Computed values

With LAK, we obtain for zincblende HgSe a volume of 31.5 Å³/atom. Measurements on HgSe (F-43m) find a volume of 28.07 Å³/atom (diffraction).